Er (P63/mmc): calculated and measured properties

Volume. Experiment gives 30.64 Å³/atom (diffraction) and 30.50 Å³/atom (43 K, diffraction). Calculations give 29.47 Å³/atom with vdW-DF3-opt2, 30.74 Å³/atom with BEEF-vdW, 30.55 Å³/atom with MACE-MPA-0 (machine-learned potential), 32.24 Å³/atom with RPBE, 30.89 Å³/atom with GGA-PBE, 31.74 Å³/atom with r2SCAN0, 31.12 Å³/atom with r2SCAN meta-GGA, 29.83 Å³/atom with GGA-PBEsol, 29.86 Å³/atom with SCAN, 29.4 Å³/atom with MS2, 30.51 Å³/atom with r2SCAN+rVV10, 29.65 Å³/atom with PBE+D3, 29.49 Å³/atom with AM05 and 27.56 Å³/atom with DFT-LDA.

Debye temperature. Measurements give 163 K (hcp, calorimetric). Calculations give 198 K with r2SCAN meta-GGA.

Young's modulus. In the lab it is 73.4 GPa (hcp). Calculations give 77.1 GPa with r2SCAN meta-GGA, 75.3 GPa with vdW-DF-cx, 73 GPa with DFT-LDA, 73.1 GPa with GGA-PBE, 76.1 GPa with AM05, 79 GPa with r2SCAN+rVV10, 77.8 GPa with revTPSS, 69.1 GPa with RPBE, 76.5 GPa with PBE+D3, 77.8 GPa with OFR2, 74.2 GPa with rev-vdW-DF2, 75.6 GPa with GGA-PBEsol, 67 GPa with BLYP and 78.2 GPa with MS2.